MnSnO4 (space group P2/c) was studied in derived from a Pourbaix diagram (r2SCAN+U, with tabulated energies of ions and oxides), where its max. ΔG_pbx per Mn atom (pH 0, 1.23 to 1.8 V) equals 0.94 eV.
Within derived from a Pourbaix diagram (r2SCAN+rVV10, with tabulated energies of ions and oxides), tetragonal MnTa2O6 (manganese tantalate) (space group P4_2/mnm) is found to have a max. ΔG_pbx per Mn atom (pH 0, 1.23 to 1.8 V) of 2.29 eV.
triclinic KMn2O4 (space group P-1) was studied in derived from a Pourbaix diagram (r2SCAN+U, with tabulated energies of ions and oxides), where its max. ΔG_pbx per Mn atom (pH 0, 1.23 to 1.8 V) equals 1.78 eV.